| Compound | Space group | System | Theory | Remark | Result | experiment |
|---|---|---|---|---|---|---|
| L12 Pt3Ag | Pm-3m | - | EAM (force field) | - | Hill-averaged shear modulus GH 64.89 GPa; Hill-averaged Young's modulus 179.6 GPa; C11 316.7 GPa; C12 228.3 GPa; C44 83.93 GPa | - |
| YLuSi2O7 | C2 | -0.8% uniaxial strain along [001] | TPSS | - | directionally averaged hole effective mass (harmonic mean) 2.346 m₀; energy difference ΔE with respect to the unstrained lattice 0.804 meV/atom; σ (uniaxial, tension positive) -1.024 GPa | - |
| MoW3S3Se5 | Cm | +1.6% biaxial strain in the (100) plane | PBE+D3(BJ) | - | V/N 19.4 Å^3/atom | - |
| ZrTi5N6 | C2/m | - | GFN1-xTB (tight binding) | - | frequency of the lowest Γ-point optical mode (negative values denote imaginary frequencies) 124.9 cm-1 | - |
| Zn4CdS4Se | R3m | +1.5% biaxial strain in the (0001) plane | DFT (PBE) | - | electron band mass 0.15 m₀ | - |
| MoS2 | - | sheet, -1% uniaxial strain along a shortest lattice vector | GFN1-xTB (tight binding) | without LO-TO splitting | ω_max(Γ) 412 cm-1 | - |
| Sn2SbS2I3 | Cmc21 | - | rev-vdW-DF2 | - | E_form -0.61 eV atom⁻¹ | - |
| ZrSiC2 | P63mc | - | HSE06 hybrid DFT | - | computed bandgap energy 1.50 eV | - |
| FeCoPdNi | Pmmm | - | DFT (PBEsol) | doubtful | ⟨vF⟩ 3.554 10⁵ m/s | - |
| beta-indium(II) selenide | - | -4.5% biaxial strain in the (0001) plane, other dimensions held | DFT-LDA | without LO-TO splitting | ω_max(Γ) 249 cm-1 | unstrained InSe (P63/mmc): highest zone-centre phonon 227 cm⁻¹ (micro-Raman at room temperature) |
| CuAl2-type FeZr2 | - | +0.5% uniaxial strain along [100] | PET-OMat-S (machine-learned potential) | without LO-TO splitting | ω_max(Γ) 216 cm-1 | - |
| Zn4PbSe3Te2 | R3m | - | SevenNet-l3i5 (machine-learned potential) | - | E_form -0.54 eV atom⁻¹ | - |
| hexagonal zinc monoselenide | - | - | DFT (PBEsol) | doubtful | static dielectric constant ε0 10.0 | ZnSe (cubic, F-43m): static permittivity 9.12 (single crystal, 298 K, constant stress) |
| CuO (copper monoxide) | P42/mmc | -1% uniaxial strain along [110] | DFT (PBE) | - | V/N 11.2 Å^3/atom | unstrained CuO (C2/c): volume 10.11 Å³/atom (diffraction) |
| CuCd2GaSe4 | Cm | - | MACE-MPA-0 (machine-learned potential) | - | Hill-averaged shear modulus GH 15.29 GPa; Hill-averaged Young's modulus 41.08 GPa; Poisson's ratio (Hill) 0.344; longitudinal wave velocity of the polycrystalline aggregate 3.481 km/s; vt (polycrystal) 1.699 km/s; Debye characteristic temperature from elastic data 190.8 K | - |
| GaInNSb | P3m1 | at 1.5 GPa | rVV10 | - | ΔV/V -3.099 % | - |